Calculated properties

With r²SCAN, we obtain for Ti2In2N (space group R-3m, No. 166) a net magnetization of 0.0 μB/atom.

With r²SCAN, we obtain for GeSiSe4 (space group I-4, No. 82) a formation energy per atom of -0.4 eV/atom.

Calculations on AuZnGa (space group F-43m, No. 216) with r²SCAN yield a volume per atom of 18 Å³/atom.

Calculations on wolframite-type magnesium tungstate (space group P2/c, No. 13) with HSE06 yield a calculated band gap Eg of 5.0 eV. Measurements on it find a band gap of 4.06 eV (wolframite, monoclinic).

Calculations on a TiV2O7(100) slab (space group Pa-3, No. 205) with r2SCAN+U yield a H adsorption energy at an anion site of -0.42 eV.

Calculations on a MAX-phase Ta2GaC(0001) slab with r²SCAN yield an adsorption energy of intact H2O (r²SCAN) of -0.77 eV.

With HSE06, we obtain for Sr16Y7InTa8O48 (space group I4/m, No. 87) a calculated SOC-corrected band gap of 5.43 eV.

With r2SCAN, against HSE06's band edges, we obtain for As on S's site in Cu2CdGeTeS3 (space group Cm) an acceptor charge transition level referenced to the VBM of 0.10 eV and a distance of the deepest charge transition level from the closer band edge of 0.10 eV.